| Compound | Symmetry | System | lab value | Method | Remark | Formation energy [eV per atom] |
|---|---|---|---|---|---|---|
| AuCuIn8 | C222, orthorhombic | - | - | PET-OMat-S (machine-learned potential) | - | -0.1 |
| BaO6SnZr2 | P4/mmm, tetragonal | - | - | MACE-MPA-0 (machine-learned potential) | - | -2.9 |
| ZrGeO4 | P-4m2 | - | - | WC | doubtful: it includes the strain energy of another functional's geometry | -2.4 |
| Bi2NbTa | Imm2, orthorhombic | - | - | DFT-LDA | - | 0.4 |
| Au4BeO6 | R-3m, rhombohedral | - | - | MACE-MPA-0 (machine-learned potential) | - | -0.5 |
| Cd2SeTe4Zn3 | Imm2, orthorhombic | - | - | PET-MAD-S 1.6 (machine-learned potential) | - | -0.6 |
| Sb7Sn | R-3, rhombohedral | - | - | DFT-LDA | - | 0.1 |
| Pb2SbNbO6 | Pmm2 | - | - | SevenNet-l3i5 (machine-learned potential) | - | -1.6 |
| Al3CNi9 | P4/mmm, tetragonal | - | - | DFT (PBE) | - | -0.4 |
| HfO6SiSn | P2221, orthorhombic | P2221 order with 100% unlike pairs | - | revPBE | - | -2.2 |
| InGaAl2O6 | R32 | R32 order with 100% unlike pairs | - | PBEsol+D3(BJ) | doubtful: it includes the strain energy of another functional's geometry | -2.4 |
| AlILiP | P63mc, hexagonal | - | - | DFT (PBEsol) | - | -0.2 |
| GeO6Si2 | C2, monoclinic | - | - | r2SCAN meta-GGA | doubtful: it includes the strain energy of another functional's geometry | -2.6 |
| Mn3RuS8 | R-3, rhombohedral | - | - | DFT (PBE) | - | -0.5 |
| GePb5 | P3m1, trigonal | - | - | PET-OMat-S (machine-learned potential) | - | 0.3 |
| Cd2BiVO6 | Cmc21 | - | - | PBE+U | - | -1.9 |
| Cd2Hg2SSeTe2 | Pmm2, orthorhombic | - | - | DFT (PBE) | - | -0.3 |
| Al3InO6 | R3, rhombohedral | - | - | SevenNet-0+D3(BJ) (machine-learned potential) | - | -2.7 |
| Sn2Ge5Se7 | C2/m | - | - | DFT-LDA | doubtful: it includes the strain energy of another functional's geometry | -0.2 |
| NTa | P-6m2, hexagonal | - | NTa (hexagonal): formation enthalpy = -251 kJ/mol (298 K) | DFT-LDA | - | -1.5 |
| BiSbSe3 | C2 | - | - | WC | - | -0.3 |
| BrCsGeI2 | P4/mmm, tetragonal | - | - | PET-MAD-S 1.6 (machine-learned potential) | - | -1.2 |
| Sr2CaCr2O6 | I4/mmm | - | - | PBE+U | - | -2.8 |
| zinc-blende GaN | F-43m | - | GaN (P63mc): formation enthalpy = -37.7 kcal/mol (N2 equilibrium pressure) | PET-OMAD-S (machine-learned potential) | - | -0.6 |
| PtSi | P63mc, hexagonal | - | PtSi (Pnma): formation enthalpy = -120 kJ/mol, or -0.62 eV/atom (298.15 K) | PW91 | - | -0.4 |
| stannite-type Cu2NiS4Sn | - | - | - | MACE-MPA-0 (machine-learned potential) | - | -0.3 |
| N2TiVW2 | C2221, orthorhombic | - | - | r2SCAN meta-GGA | - | -0.7 |
| ZnMgO2 | P4/nmm | - | - | AM05 | doubtful: it relaxed to a cell whose proportions differ from the given one's by over 8% | -1.8 |
| S8TaW3 | P-6m2, hexagonal | - | - | r2SCAN meta-GGA | doubtful: it includes the strain energy of another functional's geometry | -1.0 |
| CrGa6Sn6Tm4 | Im-3m, cubic | - | - | DFT (PBE) | - | -0.3 |
| AgCaGaSb2 | P3m1, trigonal | - | - | SCAN | doubtful: it includes the strain energy of another functional's geometry | -0.4 |
| Ga3GeInTe7 | P3m1, trigonal | - | - | rVV10 | - | -0.2 |